DFT results

Formula	Space group	Case	Theory	Remark	Result	experimental value
F1 P1 Rb4	P6̄m2, No. 187	-	PBE+D3(BJ)	doubtful	lowest zone-centre optic mode frequency (negative when imaginary) -97.10 1/cm	-
As1 Cd2 Cl1	R3̄m, No. 166	at 2 GPa	PBE+D3(BJ)	-	calculated band gap 0.00 eV	-
Zr3Si3N8	Pm	-	DFT-PBE	doubtful	electron effective mass 0.79 m_e	-
C4 Cr3 Ni1	Pmmm, No. 47	-	DFT-PBEsol	-	DOS within ~0.2 eV of EF 0.626 states/eV per atom; spin polarization around the Fermi energy 3.92 %; maximum site-projected spin moment 1.425 μ_B	-
Nb1 P1	I4₁md, No. 109	-	revPBE	-	V/N 16.1 Å³ per atom	-
Li2 O3 Si1	Cmc2₁, No. 36	-2.4% biaxial strain in the (100) plane	DFT (LDA)	-	V/N 9.1 Å³ per atom	unstrained Li2 O3 Si1 (Cmc21): volume = 9.83 Å³/atom (298 K, diffraction)
MnSe	R-3m	at 4 GPa	BLYP	-	maximum site-projected spin moment 4.098 μ_B	-
As1 Mo1 P1	Cmc2₁, No. 36	+3.6% uniaxial strain along [100]	PET-OMAD-S (machine-learned potential)	-	energy difference ΔE with respect to the unstrained lattice 10.55 meV/atom; applied uniaxial stress (σ > 0 for tension) 6.198 GPa	-